At the rVV10 level, VSn2S2Se4 (P3m1) shows a volume of 24.0 Å³/atom. According to MS0, Li$_{2}$SiSSe$_{2}$ (Imm2) has a volume of 21.1 Å³/atom. According to MACE-MPA-0+D3(BJ) (machine-learned potential), In$_{2}$SnTeO$_{8}$ (Cmmm) (at 4 GPa) has a volume of 12.4 Å³/atom. At the WC level, Ti2CoAl (F-43m) shows a volume of 14.0 Å³/atom. According to MACE-MPA-0 (machine-learned potential), Mg$_{4}$Bi$_{2}$O (I4/mmm) has a volume of 20.3 Å³/atom. According to GGA-PBEsol, BaLiP (P63/mmc) has a volume of 24.7 Å³/atom. At the optB86b-vdW level, F (C2/m) shows a volume of 13.8 Å³/atom. At the r2SCAN meta-GGA level, rocksalt TaC (+1.5% [111] uniaxial strain) shows a volume of 11.2 Å³/atom. When unstrained TaC (Fm-3m) is measured, the volume is 11.04 Å³/atom (diffraction). At the HSE06 hybrid DFT level, Zn3SO2 (Pm) shows a volume of 14.3 Å³/atom. According to vdW-DF2, SnSi$_{7}$C$_{8}$ (F$\bar{4}$3m) has a volume of 11.6 Å³/atom. At the DFT-LDA level, HgZnSSe (R3m) (under biaxial strain of -0.5% in the (0001) plane) shows a volume of 23.1 Å³/atom. At the r2SCAN meta-GGA level, LiScC (F$\bar{4}$3m) (-1% [111] uniaxial strain) shows a volume of 12.5 Å³/atom. According to HSE06 hybrid DFT, Nb$_{5}$Zn (Cmmm) has a volume of 17.3 Å³/atom. At the GGA-PBEsol level, La$_{2}$Pb$_{2}$SO$_{3}$Cl$_{2}$ (Pm) shows a volume of 23.2 Å³/atom. According to DFT-LDA, ScNbO4 (C2/m) has a volume of 13.1 Å³/atom. According to GGA-PBEsol, La$_{2}$Ag (I4/mmm) has a volume of 28.1 Å³/atom. At the r2SCAN+D3(BJ)-ATM level, Ba2GaNbO6 (Fm-3m) (+1.5% biaxial strain in the (111) plane) shows a volume of 13.3 Å³/atom. At the PBEsol+D3(BJ) level, CdHg$_{4}$STe$_{4}$ (Imm2) shows a volume of 32.2 Å³/atom. According to HSE06 hybrid DFT, BaSrLuBiO$_{6}$ (F$\bar{4}$3m) has a volume of 15.2 Å³/atom. According to GGA-PBEsol, TaPt2Cu (I4/mmm) has a volume of 14.6 Å³/atom. According to PET-OMAD-S (machine-learned potential), Al$_{5}$P$_{2}$As$_{2}$Sb (R3m) has a volume of 23.0 Å³/atom. According to GGA-PBEsol, Fr$_{2}$AsOF$_{5}$ (I4mm) has a volume of 21.5 Å³/atom. According to bond-order (force field), zincblende ZnTe (-1.6% [111] uniaxial strain) has a volume of 27.2 Å³/atom. In experiments on unstrained ZnTe (F-43m), the volume is 28.22 Å³/atom (diffraction). At the HSE06+D3(BJ) level, SbPSSe2 (Cm) shows a volume of 22.9 Å³/atom. At the PET-MAD-S 1.6 (machine-learned potential) level, CsLiTeCl$_{6}$ (P312) (at 2 GPa) shows a volume of 30.0 Å³/atom. At the GGA-PBEsol level, Cu$_{2}$InGaS$_{4}$ (I$\bar{4}$) (+1.5% [110] uniaxial strain) shows a volume of 19.6 Å³/atom. At the DFT-LDA level, MoNi$_{4}$ (I4/m) shows a volume of 10.9 Å³/atom. In the lab, MoNi4 (I4/m) shows a volume of 11.66 Å³/atom (diffraction). At the HSE06 hybrid DFT level, Pb2SnSSe2 (I4mm) shows a volume of 28.1 Å³/atom. According to PET-MAD-S 1.6 (machine-learned potential), 4H-Cu (P6$_{3}$/mmc) has a volume of 11.5 Å³/atom. As measured, Cu (Fm-3m) has a volume of 11.79 Å³/atom (293 K, diffraction). At the HISS+SOC level, Ga$_{2}$AlN$_{2}$Sb (Cm) shows a volume of 14.8 Å³/atom. According to r2SCAN meta-GGA, Au$_{2}$Ga$_{2}$TeSe$_{3}$ (C2) has a volume of 25.7 Å³/atom. According to MACE-MPA-0 (machine-learned potential), α-rhombohedral B (+1.5% [11$\bar{2}$0] uniaxial strain) has a volume of 7.2 Å³/atom. In the lab, unstrained B (R-3m) shows a volume of 7.32 Å³/atom (diffraction).